First-principles data

At the GGA-PBEsol level, Zn2Te3O8 (space group C2/c) shows a length of lattice vector a of 12.57 Å, a b of 5.208 Å, a c of 11.68 Å, a D_calc of 5.649 g cm⁻³, a mean nearest-neighbor separation of 1.939 Å and a ∠(a, c) of the conventional cell of 99.39 deg. In experiments on it, a = 12.681, b = 5.2, c = 11.786 Å (single crystal, single-crystal X-ray diffraction, on the paper's own axes). According to MACE-MPA-0 (machine-learned potential), Ag2PbGeTe4 (space group Ama2) has a heat of formation of -0.14 eV atom⁻¹.